First-principles data

Crystal & Symmetry & Case & lab value & Theory & Remark & Result \\
\hline
hexagonal Sr$_6$GaN$_5$ & P6$_3$/mcm & substitutional yttrium on the strontium site, substitution level 1/12 & - & GGA-PBEsol & - & computed widest gap near the Fermi level 0.345 eV; computed gap between filled and empty levels 0.000 eV \\
CrPb2O5 & C2/m & - & CrPb2O5 (C2/m): band gap = 2.4 eV (film, spectral photoconductivity) & r²SCAN+rVV10 & - & computed widest gap near the Fermi level 1.911 eV; computed gap between filled and empty levels 1.911 eV \\
rhombohedral Li$_4$SSe & R-3m & - & - & r²SCAN & - & computed widest gap near the Fermi level 3.480 eV; computed gap between filled and empty levels 3.480 eV \\
tetragonal ScAlN$_2$ & P4/mmm & - & - & HSE & - & computed widest gap near the Fermi level 1.810 eV; computed gap between filled and empty levels 1.810 eV \\
Mo4S3Se2Te3 & P3m1 & - & - & PBE0 & - & computed widest gap near the Fermi level 0.751 eV; computed gap between filled and empty levels 0.751 eV \\
InGa3S4 & P3m1 & - & - & r²SCAN+rVV10 & - & computed widest gap near the Fermi level 1.731 eV; computed gap between filled and empty levels 1.731 eV \\
orthorhombic InGaAlP$_3$ & Imm2 & neutral indium antisite on the gallium site, calculated in a cell of 30 atoms & - & GGA-PBE & - & computed widest gap near the Fermi level 1.446 eV; computed gap between filled and empty levels 1.446 eV \\
monoclinic TiSn$_3$S$_7$Se & Cm & - & - & PBEsol0 & - & computed widest gap near the Fermi level 1.769 eV; computed gap between filled and empty levels 1.769 eV \\
monoclinic Al$_2$PAs & Cm & substitutional tellurium on the arsenic site (site 2 of 2), substitution level 1/12 & - & GGA-PBEsol & - & computed widest gap near the Fermi level 1.368 eV; computed gap between filled and empty levels 0.000 eV \\
monoclinic ZnN$_4$H$_8$Br$_2$ & C2/m & neutral nitrogen antisite on the bromine site, calculated in a cell of 30 atoms & - & DFT-LDA & doubtful & computed widest gap near the Fermi level 2.166 eV \\
Al$_{2}$GaInO$_{6}$ & R3, rhombohedral & Sn$_{\mathrm{In}}$ defect, 1 of 4 replaced & - & PBE+D3(BJ) & - & computed widest gap near the Fermi level 2.741 eV; computed gap between filled and empty levels 0.000 eV \\
α-CaAlF$_5$ & - & - & - & r²SCAN0 & - & computed widest gap near the Fermi level 10.61 eV; computed gap between filled and empty levels 10.61 eV \\